Computed values

sodium iron fluoride NaFeF3 [Cmcm], alternating spin-up and spin-down (010) planes
functional: PW91
net spin moment: 0.00 μB/atom

mercury zinc gallium phosphide HgZnGaP2 [P2/m]
functional: LDA
formation energy per atom: 0.09 eV/atom

ordered In0.25Ga0.75Te0.25Se0.75 [P3m1]
functional: PET-OMAD-S+D3(BJ) (machine-learned potential)
formation energy per atom: -0.40 eV/atom

titanium tungsten oxide TiWO4 [Cmmm]
functional: AM05
N(E) within ~0.2 eV of EF: 0.619 states/eV per atom

indium gallium nitride InGa2N3 [C222_1]
functional: PBEsol
effective mass of electrons: 0.09 m₀

sodium tin phosphide NaSnP [P6_3mc]
functional: PET-MAD-S 1.6 (machine-learned potential)
formation energy per atom: -0.41 eV/atom

bismuth antimonide Bi4Sb [I4/mmm]
functional: PET-OMAD-S (machine-learned potential)
elastic stiffness constant C44: 19.80 GPa

tin nitride Sn3N4 [P31c]
functional: PET-MAD-S 1.6 (machine-learned potential)
softest optical mode frequency at q = 0 (negative if unstable): 66.38 cm-1

PdNiGe2 [Pmn21], +4.5% uniaxial strain along [001], other dimensions held
functional: PBE
N(E) within ~0.2 eV of EF: 0.316 states/eV per atom

Bi2SbS3 [P-3m1]
functional: PBE+D3(BJ)
remark: doubtful
density of states at the Fermi energy: 0.524 states/eV per atom

GeSi3C3Sn [Pmm2], uniaxially strained by +3% along [100]
functional: GFN1-xTB (tight binding)
N(E) within ~0.2 eV of EF: 0.175 states/eV per atom
elastic strain energy: 7.549 meV atom⁻¹
tension-positive uniaxial stress: 6.309 GPa

CsCl-type ZrRu
functional: PBE
N(E) within ~0.2 eV of EF: 0.298 states/eV per atom

cobalt tungsten rhenium oxide Co2WReO8 [P2]
functional: PBEsol
net spin moment: 0.42 μB/atom

SbInSe2Te, two-dimensional crystal, +2% equibiaxial in-plane strain
functional: PBE+D3
computed Eg^dir: 0.320 eV

TaSbO5 [Amm2]
functional: MACE-MPA-0+D3(BJ) (machine-learned potential)
Voigt–Reuss–Hill shear modulus: 79.71 GPa
modulus of elasticity (Hill average): 209.6 GPa
ν_VRH: 0.315
isotropic aggregate VP: 6.760 km s⁻¹
vt (polycrystal): 3.514 km s⁻¹
θD^el: 485.1 K

cubic Rb2AgSbCl6, (111) in-plane biaxial strain of -1.2%
functional: PBE0@PBE
computed VBM–CBM gap: 2.89 eV

intermetallic PdAu2Sn [Fm-3m]
functional: RPBE
formation energy per atom: -0.12 eV/atom

ordered CdTe0.5S0.5 [P-4m2]
functional: PBEsol
remark: doubtful: it includes the strain energy of another functional's geometry
formation energy per atom: -0.46 eV/atom

ordered PbZr0.5Ti0.5O3 [Pmm2], (001) in-plane biaxial strain of +0.5%
functional: SCAN
computed VBM–CBM gap: 2.73 eV

ordered InSb0.5As0.5 [P-4m2]
functional: PBEsol
softest optical mode frequency at q = 0 (negative if unstable): 41.23 cm-1

Pb3C2Ge [Imm2]
functional: MACE-MPA-0 (machine-learned potential)
V/N: 22.3 Å^3/atom

gallium telluride GaTe, two-dimensional crystal, -0.5% equibiaxial in-plane strain
functional: PBEsol
electron affinity (EA): 3.50 eV

strontium aluminum zirconium oxide SrAl2ZrO6 [I-42m]
functional: rigid-ion Morse (force field)
V/N: 10.3 Å^3/atom

barium zirconium lead oxide Ba2ZrPbO6 [P4/mmm]
functional: PBE
bulk modulus: 126 GPa

Ni6SiS2 [I4mm]
functional: PBE
N(E) within ~0.2 eV of EF: 0.566 states/eV per atom

orthorhombic NiSi [Pnma]
functional: PBEsol
length of lattice vector a: 5.117 Å
b-axis lattice constant: 3.352 Å
unit-cell parameter c: 5.506 Å
D_calc: 6.102 g/cm³
average nearest-neighbour interatomic distance: 2.265 Å
shortest Ni nearest-neighbour distance: 2.265 Å
lab value: a = 5.186, b = 3.331 Å (orthorhombic Pnma, Pnma setting, powder XRD, on the paper's own axes), density 5.86 g/cm³ (B31 (MnP type))

B4P3N [P-43m]
functional: r²SCAN
computed VBM–CBM gap: 0.77 eV

WMo3Se2Te6 [P3m1], +1.5% uniaxial strain along [0001]
functional: rVV10
V/N: 25.5 Å^3/atom

ordered Zr0.5Hf0.5C [R-3m], same cell size and shape as ZrTaC2
functional: PBEsol
N(E) within ~0.2 eV of EF: 0.145 states/eV per atom

ordered W0.5Mo0.5NF [P-6m2]
functional: PBE+D3(BJ)
average nearest-neighbour interatomic distance: 2.145 Å
length of lattice vector a: 2.872 Å
⟨dNN⟩ (F site, 3-fold coordination): 2.266 Å

potassium iron vanadium oxide KFeV2O7 [P2/c]
functional: PBE+U
net spin moment: 0.00 μB/atom

AgAu2N [P4/mmm]
functional: PBEsol
Voigt–Reuss–Hill shear modulus: 26.19 GPa
modulus of elasticity (Hill average): 72.67 GPa
elastic stiffness constant C11: 224.2 GPa
elastic stiffness constant C12: 90.43 GPa
elastic stiffness constant C13: 51.07 GPa
elastic stiffness constant C33: 159.5 GPa